Computed values

Within HSE06 hybrid DFT, HgRb2Se (Fm-3m, cubic) is found to have an atomic volume of 36 Å³/atom.
Within r2SCAN+D3(BJ)-ATM, GaCsSe2-mC16 (C2/c, monoclinic) (on the lattice of CsAlSe2) is found to have a calculated E_g of 2.9 eV.
Within DFT (PBEsol), SnBaTe2 (R-3m, rhombohedral) is found to have an electron effective mass m* of 0.20 m_e.
Within r2SCAN+D3(BJ), β-divanadium pentoxide (-2.4% biaxial strain in the (001) plane) is found to have a lattice parameter a of 6.116 Å, a b of 3.450 Å, a c-axis length of 7.330 Å, a ρ_calc of 3.905 g/cm^3, an average nearest-neighbor distance of 1.677 Å and a shortest O nearest-neighbour distance of 1.560 Å. In experiments on V2O5 (P21/m), a = 7.102, b = 3.567, c = 6.274 Å (powder X-ray diffraction, on the paper's own axes). In experiments on unstrained V2O5 (Pmmn), the density is 3.34 g/cm³.
Within r2SCAN meta-GGA, NbZrGe2O8 (Immm, orthorhombic) (at 5 GPa) is found to have a lattice parameter a of 5.946 Å, a b of 6.547 Å, a c-axis length of 6.556 Å, a ρ_calc of 5.952 g/cm^3, an average nearest-neighbor distance of 1.915 Å and an average Nb-site bond length (6 nearest neighbors) of 2.023 Å.
Within r2SCAN+SOC, Mo3Nb2Ta (Amm2, orthorhombic) is found to have a mean density of states in a window of roughly ±0.2 eV centred on E_F of 0.629 states/eV per atom.
Within r2SCAN+rVV10, LiFrS (Cmcm, orthorhombic) is found to have an electron effective mass m* of 0.31 m_e.
NiFe2Mn (R-3m, rhombohedral) was studied in MEAM (force field) (remark: without LO-TO splitting), where its highest Γ-point phonon frequency equals 259 cm-1.
AlCd2AgTe4 (I-42m, tetragonal) (+3% biaxial strain in the (001) plane, other dimensions held) was studied in DFT (PBEsol), where its calculated E_g equals 0.6 eV.
Within MACE-MPA-0 (machine-learned potential), YK2O6Cl (Fm-3m, cubic) is found to have an atomic volume of 13 Å³/atom.
Within HLE16, AlK2H5 (P4/mmm, tetragonal) is found to have an electron effective mass m* of 0.56 m_e.
MgCN2 (R-3m) (+2% biaxial strain in the (11-20) plane) was studied in r2SCAN meta-GGA (remark: without LO-TO splitting), where its highest Γ-point phonon frequency equals 2145 cm-1.
Within SevenNet-0 (machine-learned potential), Ba2GeSe4 (Ama2) is found to have a bulk modulus of 22 GPa.
Within GFN1-xTB (tight binding), wurtzite beryllium selenide (+3% biaxial strain in the (11-20) plane, other dimensions held) is found to have a strain energy per atom of 20.45 meV/atom and a mean in-plane stress (negative in compression) of 6.000 GPa.
Within DFT (PBEsol), Ti4C2GeAl (P-6m2) is found to have an electron-phonon resistivity at 300 K of 17 uOhm cm.
Within HSE06 hybrid DFT, Ta2C (ditantalum carbide) (P-31m, trigonal) is found to have an atomic volume of 14 Å³/atom. Experiment gives Ta2C (P-3m1) a volume of 13.77 Å³/atom (293 K, diffraction).